* Ge₃Si (P3m1, No. 156): GGA-PBE lattice parameter along the a axis 3.998 Å, c lattice constant 6.593 Å, calculated density 4.475 g/cm^3, mean nearest-neighbor separation 2.445 Å
* AgTlI2 (I4/mcm), +1% biaxial strain in the (001) plane: GGA-PBEsol lattice parameter along the a axis 8.288 Å, c lattice constant 7.503 Å, calculated density 7.294 g/cm^3, mean nearest-neighbor separation 3.014 Å, minimum distance from I to its nearest neighbors 2.827 Å, maximum first-shell bond length around iodine 2.827 Å [lab value: unstrained AgTlI2 (I4/mcm): a = 8.35, c = 7.66 Å (300 K, X-ray diffraction)]
* MnS₂ (Pa3̄, No. 205), ε_[111] = -2.25%, uniaxial: GGA-PBEsol lattice parameter along the a axis 5.421 Å, calculated density 4.966 g/cm^3, mean nearest-neighbor separation 2.238 Å, minimum distance from Mn to its nearest neighbors 2.242 Å, maximum first-shell bond length around manganese 2.276 Å, mean transverse normal strain 0.681 % [lab value: unstrained MnS2 (hauerite, Pa-3): density 3.46 g/cm³ (specific gravity)]
* SnGe₂Si₃N₈ (Pm, No. 6): GGA-PBE lattice parameter along the a axis 7.861 Å, cell length b 3.069 Å, c lattice constant 7.996 Å, calculated density 4.484 g/cm^3, mean nearest-neighbor separation 1.793 Å, interaxial angle β in the conventional cell 117.9 degrees
* Sn₂CGe (P4̄m2, No. 115): r²SCAN lattice parameter along the a axis 3.930 Å, c lattice constant 5.663 Å, calculated density 6.113 g/cm^3, mean nearest-neighbor separation 2.362 Å, minimum distance from Ge to its nearest neighbors 2.564 Å, maximum first-shell bond length around germanium 2.564 Å
* La3MnNi3 (Cmcm): GGA-PBE lattice parameter along the a axis 4.173 Å, cell length b 10.38 Å, c lattice constant 13.71 Å
* IrCuF8 (Imm2), -1.5% uniaxial strain along [100]: GGA-PBEsol lattice parameter along the a axis 6.304 Å, cell length b 7.460 Å, c lattice constant 5.624 Å, calculated density 5.120 g/cm^3, mean nearest-neighbor separation 1.839 Å, minimum distance from Ir to its nearest neighbors 1.860 Å
* Ga₄Al₂N₃As₃ (P3m1, No. 156), under biaxial strain of -1% in the (0001) plane: r²SCAN lattice parameter along the a axis 3.563 Å, c lattice constant 17.63 Å, calculated density 5.138 g/cm^3, mean nearest-neighbor separation 2.093 Å, minimum distance from Ga to its nearest neighbors 1.941 Å, maximum first-shell bond length around gallium 2.409 Å
* Hf₃SSe₅ (R3, No. 146), under biaxial strain of +1% in the (0001) plane: r²SCAN+D3(BJ) lattice parameter along the a axis 6.511 Å, c lattice constant 18.41 Å, calculated density 7.093 g/cm^3, mean nearest-neighbor separation 2.611 Å, minimum distance from S to its nearest neighbors 2.541 Å, maximum first-shell bond length around sulfur 2.541 Å
* orthorhombic perovskite NaMgF₃: GGA-PBEsol lattice parameter along the a axis 5.495 Å, cell length b 7.654 Å, c lattice constant 5.348 Å, calculated density 3.080 g/cm^3, mean nearest-neighbor separation 2.044 Å, shortest Mg–X distance (X any atom) 1.983 Å [lab value: a = 5.484, b = 7.654, c = 5.325 Å (293 K, diffraction, on the paper's own axes), density 3.058 g/cm³ (orthorhombic perovskite, 298 K)]
* CoPt₂NiAl₄ (I4mm, No. 107): GGA-PBEsol lattice parameter along the a axis 4.032 Å, c lattice constant 12.85 Å, calculated density 9.790 g/cm^3, mean nearest-neighbor separation 2.513 Å, minimum distance from Al to its nearest neighbors 2.486 Å, maximum first-shell bond length around aluminum 3.242 Å
* NaLiO (P63/mmc): GGA-PBE lattice parameter along the a axis 3.336 Å, c lattice constant 6.781 Å, calculated density 2.334 g/cm^3, mean nearest-neighbor separation 2.139 Å
* α-SnO (P4/nmm), +1.6% biaxial strain in the (001) plane: PBE+D3(BJ) lattice parameter along the a axis 3.899 Å, c lattice constant 4.694 Å, calculated density 6.269 g/cm^3, mean nearest-neighbor separation 2.259 Å, minimum distance from Sn to its nearest neighbors 2.259 Å, maximum first-shell bond length around tin 2.259 Å [lab value: unstrained SnO (P4/nmm): density 6.45 g/cm³ (given as specific gravity); unstrained SnO (litharge type (B10), P4/nmm): a = 3.796 Å]
* MoWO₆ (P4mm, No. 99): GGA-PBEsol lattice parameter along the a axis 5.283 Å, c lattice constant 3.988 Å, calculated density 5.606 g/cm^3, mean nearest-neighbor separation 1.805 Å, maximum first-shell bond length around oxygen 1.896 Å
* GeSiAs₂Cl₂ (C2, No. 5), under biaxial strain of +0.75% in the (001) plane: PBE+D3(BJ) lattice parameter along the a axis 7.880 Å, cell length b 11.13 Å, c lattice constant 5.153 Å, calculated density 3.012 g/cm^3, mean nearest-neighbor separation 2.179 Å, minimum distance from Cl to its nearest neighbors 2.093 Å
* Sr₂HfRuO₆ (P4/mmm, No. 123), at 5 GPa: GGA-PBE lattice parameter along the a axis 4.005 Å, c lattice constant 8.055 Å, calculated density 7.080 g/cm^3, mean nearest-neighbor separation 2.154 Å, minimum distance from Sr to its nearest neighbors 2.797 Å, maximum first-shell bond length around strontium 2.883 Å
* tetragonal ZrAl₃: r²SCAN lattice parameter along the a axis 3.998 Å, c lattice constant 17.21 Å, calculated density 4.156 g/cm^3, mean nearest-neighbor separation 2.828 Å [lab value: a = 4.016, c = 17.32 Å (tetragonal), density 4.1 g/cm³ (tetragonal)]
* FePdSi₄ (R3̄m, No. 166), under biaxial strain of -0.75% in the (0001) plane: r²SCAN lattice parameter along the a axis 3.722 Å, c lattice constant 21.05 Å, calculated density 5.417 g/cm^3, mean nearest-neighbor separation 2.300 Å, minimum distance from Si to its nearest neighbors 2.227 Å, maximum first-shell bond length around silicon 2.729 Å
* GaB₅P₆ (Cm, No. 8), under biaxial strain of +0.75% in the (001) plane: GGA-PBE lattice parameter along the a axis 17.47 Å, cell length b 3.314 Å, c lattice constant 5.488 Å, calculated density 3.237 g/cm^3, mean nearest-neighbor separation 2.006 Å, minimum distance from P to its nearest neighbors 1.935 Å
* half-Heusler TiPtGe (F4̄3m, No. 216): GGA-PBEsol lattice parameter along the a axis 5.915 Å, calculated density 10.13 g/cm^3, mean nearest-neighbor separation 2.561 Å [lab value: a = 5.935 Å (powder, diffraction)]
* Co₄Nb₄Si₇ (I4/mmm, No. 139): GGA-PBE lattice parameter along the a axis 12.58 Å, c lattice constant 4.993 Å [lab value: a = 12.557, c = 4.981 Å (Co4Zr4Ge7 type)]
* ZrO₂ (P4₂/nmc, No. 137), under biaxial strain of +1% in the (001) plane: GGA-PBE lattice parameter along the a axis 3.659 Å, c lattice constant 5.260 Å, calculated density 5.811 g/cm^3, mean nearest-neighbor separation 2.089 Å, minimum distance from Zr to its nearest neighbors 2.089 Å, maximum first-shell bond length around zirconium 2.089 Å [lab value: unstrained ZrO2 (P42/nmc): a = 3.596, c = 5.177 Å (diffraction); unstrained ZrO2 (tetragonal, P42/nmc): density 6.1 g/cm³]
* SrCaRu2O6 (I-42m), at 12 GPa: GGA-PBEsol lattice parameter along the a axis 5.311 Å, c lattice constant 7.745 Å, calculated density 6.474 g/cm^3, mean nearest-neighbor separation 2.028 Å, minimum distance from O to its nearest neighbors 1.936 Å, maximum first-shell bond length around oxygen 1.941 Å
* 2H delafossite CuAlO₂, under biaxial strain of -1% in the (0001) plane: GGA-PBEsol lattice parameter along the a axis 2.821 Å, c lattice constant 11.32 Å, calculated density 5.214 g/cm^3, mean nearest-neighbor separation 1.867 Å, minimum distance from Cu to its nearest neighbors 1.856 Å, maximum first-shell bond length around copper 1.856 Å [lab value: unstrained CuAlO2 (P63/mmc): a = 2.863, c = 11.314 Å; unstrained CuAlO2 (rhombohedral, R-3m): density 5.104 g/cm³ (X-ray)]